DFT results

* Cs2AuI7 in I4/mmm: r2SCAN+rVV10 energy above the convex hull of competing phases 28 meV/atom
* Li5Mn2Ir7Ga6 in #115: PBE atomic volume 13.7 Å^3/atom
* Eu3SBr4 in Amm2: r2SCAN+rVV10 crystallographic density D_x 5.53 g/cm3, energy above the convex hull of competing phases 115 meV/atom, E_coh 4.28 eV atom⁻¹
* BaAg2SnTe4 in #23: r²SCAN calculated bandgap 0.00 eV
* BaMgGeSe4 in #40: HSE06 calculated smallest valence-to-conduction band separation at the same k-point 2.82 eV
* BaLu2F8 in #121: PBE net magnetization 0.00 μ_B/atom
* CaPt2Cu3 in P6/mmm: r²SCAN shear modulus G 57 GPa, modulus of elasticity 149 GPa
* Sr5Ta4O15 in P-3c1: r2SCANh atomic volume 13.3 Å^3/atom
* Ni5O6 in #8: r2SCAN+U largest site-resolved magnetic moment 1.88 Bohr magnetons, saturation magnetic polarisation J_s 0.00 T, magnitude of the spin polarization at the Fermi level 100 %, E(lowest non-FM order) − E(FM) -55.8 meV per magnetic atom
* GdCu4In in #216: r²SCAN largest site-resolved magnetic moment 7.06 Bohr magnetons, saturation magnetic polarisation J_s 0.00 T, magnitude of the spin polarization at the Fermi level 0.0 %, E(lowest non-FM order) − E(FM) -6 meV per magnetic atom [expt.: ordered moment = 6.9 μB (for Gd, 2 K, hot-neutron powder diffraction)]
* BeH(BH4) in C2: HSE06 calculated bandgap 6.89 eV
* niobium oxide triiodide in #5: r2SCAN+rVV10 crystallographic density D_x 5.19 g/cm3, energy above the convex hull of competing phases 1 meV/atom, E_coh 4.00 eV atom⁻¹
* Co2O(SO4) in #141: r2SCAN+U+rVV10 largest altermagnetic splitting between spin-up and spin-down bands 0.22 eV, mean altermagnetic band splitting 0.048 eV, E(lowest non-altermagnetic order) − E(lowest altermagnetic order) 0.6 meV per magnetic atom
* Ga2HfTe4 in P63/mmc: HSE06 calculated bandgap 0.45 eV
* CsAgGeF6 in #149: r²SCAN atomic volume 20.0 Å^3/atom
* Ca2YTaO6 in #148: HSE06 calculated smallest valence-to-conduction band separation at the same k-point 5.66 eV, crystallographic density D_x 5.53 g/cm3, energy above the convex hull of competing phases 29 meV/atom
* HfTa2B6 in #194: r²SCAN atomic volume 9.3 Å^3/atom
* MnGeTeO6 in #102: r²SCAN B_0 202 GPa
* K2NaScBi2 in Ibam: r2SCAN+rVV10 formation energy from the elements -0.70 eV atom⁻¹
* tin monoselenide in #129: vdW-DF-cx formation energy from the elements -0.30 eV atom⁻¹ [expt.: SnSe (Pnma): formation enthalpy = -88.7 kJ/mol (298.15 K)]
* Li2FeO3 in C2: r2SCAN+U atomic volume 8.5 Å^3/atom
* Ac2SiI2 in R-3m: r2SCAN+D4 atomic volume 41.1 Å^3/atom
* MgB2C2 in Pnnm: HSE06 formation energy from the elements -0.17 eV atom⁻¹
* Li2BaCdAs2 in #156: r2SCAN with spin-orbit coupling r²SCAN valence-band split-off gap Δ_so 0.274 eV, spin splitting at the top of the valence band with the r2SCAN meta-GGA 18 meV, r2SCAN-calculated Rashba SOC parameter α of the VB edge 0.03 eV Å, r²SCAN spin-splitting energy ΔE at the CBM 2 meV, Rashba coupling strength α_R at the bottom of the conduction band in r2SCAN 0.27 eV Å